Crystal	Symmetry	Case	Functional	Remark	Result	measured
Sc2Al3SiGe	P1, no. 1	-	OFR2	-	calculated E_g 0.00 eV	-
SBN50	P2/m, no. 10	(100) biaxial strain, ε = +1.2%	hybrid DFT (HSE06)	-	calculated E_g 3.97 eV	unstrained Sr0.5Ba0.5Nb2O6 (tetragonal tungsten bronze, P4bm): band gap 3.26 eV (ceramic, spectroscopic ellipsometry)
V2IrNi2Si4 (vanadium iridium nickel silicide)	P3m1, no. 156	-	DFT (r2SCAN)	-	D(E) averaged from about 0.2 eV below to about 0.2 eV above E_F 0.379 states/eV per atom; spin polarization near E_F 22.01 %; largest atomic spin magnetic moment 1.003 Bohr magnetons	-
PtHgF6	R-3	-0.8% uniaxial strain along [0001]	DFT-PBEsol	-	strain energy E_s 0.094 meV per atom; uniaxial stress σ (positive in tension) -0.194 GPa	-
Pb4SSeTe2	C2	-	DFT-PBEsol	doubtful: the cells may differ in a second way, such as a distortion that only some of them made, so their differences needn't come from the stated change	energy relative to the ordered Pmmm structure -24.12 meV per atom	-
copper(II) fluoride	P4_2/mnm, no. 136	-	LAK	not the ground state	largest atomic spin magnetic moment 0.787 Bohr magnetons	CuF2 (P21/c): ordered moment 0.75 μB (for Cu, at 1.9 K, by neutron diffraction, on a powder)
Sc4AsSb2Bi	P2/m, no. 10	-	DFT-PBEsol	-	a 7.015 Å; unit-cell edge length b 4.045 Å; c 7.060 Å; crystal density 6.211 g/cm^3; ⟨d_NN⟩ 2.825 Å; β angle of the conventional unit cell 109.3 degrees	-
Ti-Ru-Fe compound Ti4RuFe3	I4/mmm, no. 139	under 4 GPa pressure	DFT-PBEsol	doubtful: the average over energy may be far from the value at the Fermi level itself, and can even change the other way	D(E) averaged from about 0.4 eV below to about 0.4 eV above E_F 0.455 states/eV per atom	-
ruthenium monoboride	P-6m2, no. 187	under 1.5 GPa pressure	DFT (r2SCAN)	-	a 2.854 Å; c 2.844 Å; crystal density 9.258 g/cm^3; ⟨d_NN⟩ 2.177 Å; shortest center-to-vertex distance in the B coordination polyhedron 2.177 Å; maximum first-shell bond length around boron 2.177 Å	RuB (WC type, P-6m2) at ambient pressure: a = 2.852, c = 2.855 Å
C8H8Fe2N8O4S2	P-1, no. 2	-	PET-OMat-S+D3(BJ) (machine-learned potential)	-	volume 12.9 Å³ per atom	volume 12.20 Å³/atom (183 K, diffraction)
Ti2GaN (titanium gallium nitride)	P6_3/mmc, no. 194	-	DFT (r2SCAN)	-	a 2.997 Å; c 13.25 Å; crystal density 5.782 g/cm^3; ⟨d_NN⟩ 2.252 Å; shortest center-to-vertex distance in the Ti coordination polyhedron 2.080 Å; maximum first-shell bond length around titanium 2.080 Å	a = 3.003 Å (hexagonal), density 5.73 g/cm³ (hexagonal, from lattice parameters)
CsRbNaAs	P63mc	at 4 GPa	DFT (LDA)	-	m_e* 0.15 mₑ	-
La5Ge4 (lanthanum germanide)	C2/m, no. 12	-	DFT-PBEsol	-	frequency of the lowest Γ-point optical mode (negative values denote imaginary frequencies) 37.88 cm⁻¹	-
Ba2CaMnO6	Fm-3m	-	DFT-PBEsol	-	D(E) averaged from about 0.2 eV below to about 0.2 eV above E_F 0.619 states/eV per atom; spin polarization near E_F 83.22 %; largest atomic spin magnetic moment 1.128 Bohr magnetons	-
Pd-Cu-Ga compound Pd2CuGa	P4/mmm, no. 123	-	DFT (LDA)	-	E_f -0.50 eV/atom	-
SiGe7	P-4m2, no. 115	-	PET-OMat-S (machine-learned potential)	-	E_f 0.01 eV/atom	-
Mo-Mn-Al compound MoMn2Al5	I4/mmm, no. 139	-	SevenNet-l3i5 (machine-learned potential)	-	frequency of the lowest Γ-point optical mode (negative values denote imaginary frequencies) 116.5 cm⁻¹	-
HfTiZr2O2 (hafnium titanium zirconium oxide)	Cm, no. 8	-	DFT (LDA)	doubtful: it includes the strain energy of another functional's geometry	E_f -2.05 eV/atom	-
Sc2Nb2Fe2SiGe3	Cm, no. 8	-	DFT (r2SCAN)	-	shortest center-to-vertex distance in the Si coordination polyhedron 2.235 Å; maximum first-shell bond length around silicon 2.764 Å	-
ZrTi3O8 (zirconium titanium oxide)	Pm, no. 6	under uniaxial strain of +1.2% in the [010] direction	DFT (r2SCAN)	-	hole eff. mass (directional harmonic avg.) 1.504 mₑ; strain energy E_s 1.551 meV per atom; uniaxial stress σ (positive in tension) 3.550 GPa	-
WTiSn2Se8	C2/m	-1% biaxial strain in the (001) plane	DFT (r2SCAN)	-	a 12.93 Å; unit-cell edge length b 7.746 Å; c 7.215 Å; crystal density 6.017 g/cm^3; ⟨d_NN⟩ 2.579 Å; shortest center-to-vertex distance in the Sn coordination polyhedron 2.734 Å	-
antiperovskite Ca3SnO	Pm-3m, no. 221	(110) biaxial strain, ε = -0.75%	PBE0	-	calculated E_g 1.04 eV	-
methane	I-43m, no. 217	under 1.5 GPa pressure	rVV10	-	m_e* 0.64 mₑ	-
AgGaTe2	Ima2	-	PET-OMAD-S (machine-learned potential)	-	energy relative to the ordered P-4m2 structure 31.76 meV per atom	-